| Compound | Symmetry | System | Method | Average volume per atom [Å³ per atom] | experimental value |
|---|---|---|---|---|---|
| hcp Ir | - | (0001) in-plane biaxial strain of -2% | MEAM (force field) | 13.7 | unstrained Ir (Fm-3m): volume 14.15 Å³/atom (diffraction) |
| Al4PAsSb2 | Cm | - | PBE+D3(BJ) | 25.1 | - |
| AlSn | P63/mmc | - | r²SCAN | 23.5 | - |
| Hf2RuNiSi2 | R-3m | - | GGA-PBEsol | 17.0 | - |